First-principles data

Pt3SSe2Te3 (P3m1, trigonal) by r2SCAN+rVV10 -> density of states within about 0.2 eV of the Fermi energy 0.280 states/eV per atom
Mo4Ti3 (R3m, rhombohedral) by r2SCAN -> density of states within about 0.2 eV of the Fermi energy 0.952 states/eV per atom
V5Zr (Cmmm, orthorhombic) by PBEsol -> density of states within about 0.2 eV of the Fermi energy 1.732 states/eV per atom, modulus of rigidity (Hill average) 19.90 GPa, Young's modulus (Voigt–Reuss–Hill average) 57.32 GPa, direction-averaged Drude plasma frequency 5.167 eV, directionally averaged resistivity–mean free path product 5.793 10⁻¹⁶ Ω m², Poisson's ratio (Hill) 0.440
SrZn2In (F-43m) by rSCAN -> density of states within about 0.2 eV of the Fermi energy 0.335 states/eV per atom
Al3ZnLa2 (R-3m, rhombohedral), lattice fixed to that of Sc2ZnAl3 by PBEsol -> density of states within about 0.2 eV of the Fermi energy 0.390 states/eV per atom
CdTaHf (P4/nmm, tetragonal) by vdW-DF3-opt1 -> density of states within about 0.2 eV of the Fermi energy 0.704 states/eV per atom
Ga2Ru2La (I4/mmm, tetragonal) by PBEsol -> density of states within about 0.2 eV of the Fermi energy 0.763 states/eV per atom, direction-averaged Drude plasma frequency 3.779 eV, intraband plasma energy for polarisation parallel to the basal plane 3.591 eV, c-axis unscreened plasma energy 4.128 eV, directionally averaged resistivity–mean free path product 13.87 10⁻¹⁶ Ω m², in-plane ρλ product 14.86 10⁻¹⁶ Ω m²
ordered SnS0.2Se0.4Te0.4 (R3m, rhombohedral), lattice fixed to that of Ge5SSe2Te2 by r2SCAN -> density of states within about 0.2 eV of the Fermi energy 0.140 states/eV per atom
ZnCuPtTa (F-43m, cubic) by rSCAN -> density of states within about 0.2 eV of the Fermi energy 0.305 states/eV per atom, mean Fermi velocity ⟨vF⟩ 3.014 10⁵ m/s
PbTa2 (I4/mmm, tetragonal), under biaxial strain of -1.2% in the (110) plane by LDA -> density of states within about 0.2 eV of the Fermi energy 0.410 states/eV per atom, mean Fermi velocity ⟨vF⟩ 5.324 10⁵ m/s, strain energy 6.015 meV/atom, half-trace of the in-plane stress tensor (compression negative) -4.209 GPa
Ge5C3 (Cm), +1% biaxial strain in the (001) plane by r2SCAN -> density of states within about 0.2 eV of the Fermi energy 0.085 states/eV per atom, strain energy 2.103 meV/atom, half-trace of the in-plane stress tensor (compression negative) 2.405 GPa
KCO3 (R-3c, rhombohedral) by r2SCAN -> density of states within about 0.2 eV of the Fermi energy 1.086 states/eV per atom
AlMoV4 (P4/mmm, tetragonal), at 6 GPa by mTASK -> density of states within about 0.2 eV of the Fermi energy 0.698 states/eV per atom
ZnCoRuTa (F-43m, cubic) by r2SCAN+rVV10 -> density of states within about 0.2 eV of the Fermi energy 0.127 states/eV per atom
YIrCoSi2 (I-4m2) by PBEsol -> density of states within about 0.2 eV of the Fermi energy 0.419 states/eV per atom, modulus of rigidity (Hill average) 103.8 GPa, Young's modulus (Voigt–Reuss–Hill average) 259.6 GPa, C11 289.6 GPa, C12 128.9 GPa, C13 107.7 GPa
face-centered cubic Ag, under biaxial strain of -1.5% in the (111) plane by optB86b-vdW -> density of states within about 0.2 eV of the Fermi energy 0.262 states/eV per atom, mean Fermi velocity ⟨vF⟩ 14.25 10⁵ m/s, direction-averaged Drude plasma frequency 9.202 eV, intraband plasma energy for polarisation parallel to the basal plane 9.232 eV, c-axis unscreened plasma energy 9.142 eV, directionally averaged resistivity–mean free path product 8.405 10⁻¹⁶ Ω m²; vs lab value: unstrained Ag (Fm-3m): plasma energy 9.01 eV, plasma energy 9.2 eV (optical constants)
AgIrCa (Imma, orthorhombic) by r2SCAN -> density of states within about 0.2 eV of the Fermi energy 0.781 states/eV per atom, direction-averaged Drude plasma frequency 3.701 eV, directionally averaged resistivity–mean free path product 14.45 10⁻¹⁶ Ω m²
Al4Ti2Ta (I4/mmm, tetragonal) by TM -> density of states within about 0.2 eV of the Fermi energy 0.553 states/eV per atom
Mg3Pt2Au (P4/mmm), -1.5% biaxial strain in the (110) plane by LDA -> density of states within about 0.2 eV of the Fermi energy 0.247 states/eV per atom
full-Heusler Co2MnGe, uniaxial strain ∥ [111]: +0.8% by WC -> density of states within about 0.2 eV of the Fermi energy 0.327 states/eV per atom, mean Fermi velocity ⟨vF⟩ 4.958 10⁵ m/s, spin polarization around the Fermi energy 97.96 %, maximum local spin moment 2.926 Bohr magnetons; vs lab value: unstrained Co2MnGe (Fm-3m): ordered moment 3.25 μB (for Mn, XMCD)
W3Ta2Nb (P-3m1, trigonal) by rev-vdW-DF2 -> density of states within about 0.2 eV of the Fermi energy 0.750 states/eV per atom
PdAu (I41/amd, tetragonal) by r2SCAN+D3(BJ)-ATM (remark: doubtful: the average over energy may be far from the value at the Fermi level itself, and can even change the other way) -> density of states within about 0.2 eV of the Fermi energy 0.534 states/eV per atom
CaNiCu4 (P-6m2) by r2SCAN -> density of states within about 0.2 eV of the Fermi energy 0.349 states/eV per atom, direction-averaged Drude plasma frequency 4.934 eV, intraband plasma energy for polarisation parallel to the basal plane 4.845 eV, c-axis unscreened plasma energy 5.106 eV, directionally averaged resistivity–mean free path product 13.37 10⁻¹⁶ Ω m², in-plane ρλ product 14.30 10⁻¹⁶ Ω m²
In4Cr (Im-3m, cubic) by HSE06 -> density of states within about 0.2 eV of the Fermi energy 0.099 states/eV per atom